Formula  Space group  Case  Functional  Result  expt.
Mo$_{2}$S$_{4}$Se$_{2}$W  Cm, monoclinic  +0.75% [010] uniaxial strain  PBE+D3(BJ)  cell parameter a 12.39 Å; lattice constant b 3.222 Å; unit-cell parameter c 9.614 Å; D$_{calc}$ 6.718 g/cm^3; mean NN distance 2.425 Å; shortest Mo nearest-neighbour distance 2.391 Å  -
FeB-type BMn  Pnma, orthorhombic  -  PBEsol  cell parameter a 5.361 Å; lattice constant b 2.963 Å; unit-cell parameter c 4.070 Å; D$_{calc}$ 6.756 g/cm^3; mean NN distance 1.969 Å; shortest Mn nearest-neighbour distance 2.140 Å  a = 5.58, b = 2.98, c = 4.15 Å (room-temperature XRD, on the paper's own axes), density = 6.2 g/cm³ (288 K)
BGaSbTi$_{6}$  P-6, hexagonal  -  PBE  cell parameter a 7.003 Å; unit-cell parameter c 3.412 Å; D$_{calc}$ 5.610 g/cm^3; mean NN distance 2.546 Å; shortest Sb nearest-neighbour distance 2.801 Å; maximum distance from Sb to its first-shell neighbors 2.809 Å  -
HfSe$_{2}$Te$_{2}$Zr  Pm, monoclinic  -0.8% [001] uniaxial strain  PBE+D3(BJ)  cell parameter a 6.370 Å; lattice constant b 3.805 Å; unit-cell parameter c 6.525 Å; D$_{calc}$ 7.170 g/cm^3; mean NN distance 2.730 Å; shortest Hf nearest-neighbour distance 2.643 Å  -
ordered Zr$_{0.25}$Ti$_{0.75}$O$_{2}$  C222, orthorhombic  -  PBE  cell parameter a 5.443 Å; lattice constant b 10.03 Å; unit-cell parameter c 5.452 Å; D$_{calc}$ 4.049 g/cm^3; mean NN distance 1.954 Å; shortest Zr nearest-neighbour distance 2.061 Å  -
Cu2ZnSnO4  P-3m1  -2.4% biaxial strain in the (0001) plane  PBEsol  cell parameter a 3.169 Å; unit-cell parameter c 11.63 Å; D$_{calc}$ 6.155 g/cm^3; mean NN distance 1.885 Å; shortest O nearest-neighbour distance 1.766 Å; maximum distance from O to its first-shell neighbors 1.882 Å  -
NiTmB4  Pbam, #55  -  PBE  cell parameter a 5.863 Å; lattice constant b 11.38 Å; unit-cell parameter c 3.382 Å  -
GaAl7P8  Pm  -2% uniaxial strain along [010]  r2SCAN  cell parameter a 6.371 Å; lattice constant b 7.576 Å; unit-cell parameter c 6.733 Å; D$_{calc}$ 2.587 g/cm^3; mean NN distance 2.354 Å; shortest Ga nearest-neighbour distance 2.355 Å  -
Au$_{2}$Ca$_{3}$Hg$_{2}$Sr$_{3}$  Amm2, orthorhombic  ε$_{biax}$ = +1% in the (001) plane  PBEsol  cell parameter a 4.350 Å; lattice constant b 11.90 Å; unit-cell parameter c 11.84 Å; D$_{calc}$ 6.386 g/cm^3; mean NN distance 3.182 Å; shortest Sr nearest-neighbour distance 3.241 Å  -
MgRh6P4  P-6m2  +1% biaxial strain in the (0001) plane  r2SCAN  cell parameter a 7.097 Å; unit-cell parameter c 3.490 Å; D$_{calc}$ 8.351 g/cm^3; mean NN distance 2.422 Å; shortest Mg nearest-neighbour distance 2.878 Å; maximum distance from Mg to its first-shell neighbors 2.931 Å  unstrained MgRh6P4 (P-6m2): a = 7.029, c = 3.519 Å (X-ray diffraction)
ordered Sn$_{0.5}$Ge$_{2.5}$N$_{4}$  Pm, monoclinic  -  r2SCAN  cell parameter a 8.122 Å; lattice constant b 3.139 Å; unit-cell parameter c 8.208 Å; D$_{calc}$ 5.403 g/cm^3; mean NN distance 1.849 Å; conventional unit-cell parameter β 119.3 °  -
Cu$_{2}$LiNaSe$_{2}$  Immm, orthorhombic  ε$_{biax}$ = +1% in the (001) plane  PBEsol  cell parameter a 5.535 Å; lattice constant b 10.22 Å; unit-cell parameter c 10.71 Å; D$_{calc}$ 3.454 g/cm^3; mean NN distance 2.401 Å; shortest Cu nearest-neighbour distance 2.242 Å  -
Eu$_{4}$Sb$_{2}$Sn  I-42d, tetragonal  -  PBE+U  cell parameter a 9.917 Å; unit-cell parameter c 9.873 Å  -
graphite (C)  P6$_{3}$/mmc, hexagonal  -  r2SCAN+rVV10  cell parameter a 2.455 Å; unit-cell parameter c 6.665 Å; D$_{calc}$ 2.292 g/cm^3; mean NN distance 1.418 Å; shortest C nearest-neighbour distance 1.418 Å; maximum distance from C to its first-shell neighbors 1.418 Å  a = 2.456, c = 6.706 Å (graphite), density = 3.51 g/cm³ (lonsdaleite (hexagonal diamond), calculated density)
CdO$_{6}$Si$_{2}$Zn  Cm, monoclinic  ε$_{biax}$ = +0.75% in the (010) plane  PBEsol  cell parameter a 11.62 Å; lattice constant b 2.822 Å; unit-cell parameter c 6.013 Å; D$_{calc}$ 5.634 g/cm^3; mean NN distance 1.835 Å; shortest Zn nearest-neighbour distance 1.940 Å  -
ordered Sn$_{0.2}$Si$_{0.3}$Ge$_{0.5}$  R3m, rhombohedral  -1.5% [0001] uniaxial strain  PBE  cell parameter a 4.148 Å; unit-cell parameter c 50.00 Å; D$_{calc}$ 4.580 g/cm^3; mean NN distance 2.463 Å; shortest Sn nearest-neighbour distance 2.592 Å; maximum distance from Sn to its first-shell neighbors 2.656 Å  -
BeTe$_{4}$Zn$_{3}$  Cm, monoclinic  -  PBE  cell parameter a 14.83 Å; lattice constant b 8.559 Å; unit-cell parameter c 7.407 Å; D$_{calc}$ 5.365 g/cm^3; mean NN distance 2.558 Å; conventional unit-cell parameter β 109.6 °  -
2H-GaSb  -  under 1 GPa  PBEsol  cell parameter a 4.279 Å; unit-cell parameter c 7.052 Å; D$_{calc}$ 5.687 g/cm^3; mean NN distance 2.625 Å; shortest Sb nearest-neighbour distance 2.625 Å; maximum distance from Sb to its first-shell neighbors 2.637 Å  GaSb (F-43m) at ambient pressure: density = 5.6 g/cm³ (solid at its melting point)
InP$_{2}$Tl  R3m, rhombohedral  ε$_{biax}$ = -1% in the (11-20) plane  PBE  cell parameter a 4.244 Å; unit-cell parameter c 20.69 Å; D$_{calc}$ 5.834 g/cm^3; mean NN distance 2.582 Å; shortest P nearest-neighbour distance 2.567 Å; maximum distance from P to its first-shell neighbors 2.629 Å  -
MoSTe  -  2D slab  PBE  cell parameter a 3.370 Å; mean NN distance 2.535 Å; distance between the outermost atomic planes 3.384 Å; shortest Mo nearest-neighbour distance 2.438 Å; maximum distance from Mo to its first-shell neighbors 2.730 Å  -
MoReS$_{4}$  P-6m2, hexagonal  under 3 GPa  rev-vdW-DF2  cell parameter a 3.129 Å; unit-cell parameter c 11.83 Å; D$_{calc}$ 6.797 g/cm^3; mean NN distance 2.401 Å; shortest Mo nearest-neighbour distance 2.399 Å; maximum distance from Mo to its first-shell neighbors 2.399 Å  -
O$_{5}$V$_{2}$  Pbam, orthorhombic  under 10 GPa  PBEsol  cell parameter a 6.095 Å; lattice constant b 7.124 Å; unit-cell parameter c 3.319 Å; D$_{calc}$ 4.191 g/cm^3; mean NN distance 1.708 Å  O5V2 (orthorhombic, Pmmn) at ambient pressure: density = 3.371 g/cm³ (293 K, calculated from X-ray cell)
ordered Hf$_{0.5}$Zr$_{0.5}$O$_{2}$  P4/nbm, tetragonal  -  r2SCAN  cell parameter a 5.096 Å; unit-cell parameter c 5.071 Å; D$_{calc}$ 8.417 g/cm^3; mean NN distance 2.080 Å; smallest separation between any zirconium atom and another atom 2.058 Å  -
montroydite (HgO)  Pnma, orthorhombic  -  PBE+D3(BJ)  cell parameter a 6.715 Å; unit-cell parameter c 3.620 Å; D$_{calc}$ 10.62 g/cm^3  a = 6.613, b = 5.521, c = 3.522 Å (diffraction, on the paper's own axes), density = 11.21 g/cm³ (montroydite, 298 K, X-ray density)